Calculated properties

Within DFT-r2SCAN, Ba(N3)Cl in P21/m is found to have a net magnetization of 0.00 μB/atom.
Within DFT-r2SCAN, Ca2LiNS in P4/mmm is found to have an E_form of -1.42 eV atom⁻¹.
F3FrMg in Pm-3m was studied in DFT-r2SCAN, where its E_form equals -3.36 eV atom⁻¹.
When CuS2Sb (Pnma) is measured, the volume is 20.69 Å³/atom (diffraction). Within HSE06+D3, CuS2Sb in Pnma is found to have a mean atomic volume of 19.7 Å^3/atom.
Rb2O2H(OH)·H2O in Pm was studied in the Bethe-Salpeter equation (on r2SCAN's bands), where its BSE binding energy of the lowest singlet exciton equals 3.540 eV, its first bright exciton energy above S1 equals 3009 meV, its first bright exciton's total oscillator strength equals 0.16 per nm³, its lowest bright exciton oscillator strength for optimally polarised light equals 0.5 per nm³ and its S1–T1 exciton energy gap equals 1185.8 meV.
Within PBE0, Na2CaZrO4 in P1 is found to have a mean atomic volume of 12.9 Å^3/atom.
Rh4Sc6Sn in P-6m2 was studied in DFT-r2SCAN, where its energy width of the hyperbolic regime equals 0.00 eV, its C* equals 1, its lightness L* equals 73, its CIE a* equals 1, its CIE b* equals -1 and its plasma energy (minimum over polarisation directions) equals 2.35 eV.
Within rev-vdW-DF2, BrCdCl in P3m1 is found to have a mean atomic volume of 26.9 Å^3/atom.